DFT results

Crystal	Symmetry	System	Method	Remark	Result	measured
cubic antiperovskite Sr3PbO	-	-	revTPSS	-	volume 28 Å³ per atom	volume = 27.32 Å³/atom (diffraction)
Pb2AlTaO6	P4/mmm	-	rev-vdW-DF2	-	volume 12 Å³ per atom	-
CsTlCl3	Fm-3m	-	PET-OMAD-S (machine-learned potential)	-	volume 34 Å³ per atom	-
MgPbO2	-	sheet	GGA-PBE	doubtful	electron affinity 2.1 eV	-